DFT results

Formula  Space group  System  Theory  Bulk modulus [GPa]  experiment
AgAl₂Ti  No. 187  -  PET-MAD-S 1.6 (machine-learned potential)  94  -
CsCl-type MgPd  No. 221  -  DFT (LDA)  117  -
BaO₄Sr₃  No. 221  -  DFT (LDA)  98  -
BGaP₂  No. 115  -  optB88-vdW  109  -
CSi₂Sn  No. 42  +1% uniaxial strain along [001]  DFT-PBEsol  97  -
K₂Li₂STe  No. 74  -  DFT-PBEsol  22  -
zinc-blende SeZn  -  -  DFT-PBEsol  66  bulk modulus = 62.4 GPa
wurtzite OZn  No. 186  -0.5% biaxial strain in the (0001) plane  DFT-PBEsol  150  unstrained OZn (zincite, P63mc): bulk modulus = 141.1 GPa (adiabatic)
halite (ClNa)  -  -  DFT-PBE  24  bulk modulus = 24 GPa (ClNa structure, 298 K, adiabatic)
MgO  Fm-3m  -3.6% biaxial strain in the (111) plane  DFT-PBEsol  200  unstrained MgO (Fm-3m): bulk modulus = 162.8 GPa (single crystal, adiabatic, ultrasonic)
ZrV3  Fm-3m  -  DFT-PBEsol  156  -
Al₃CoNiRu  No. 99  -  SevenNet-0 (machine-learned potential)  202  -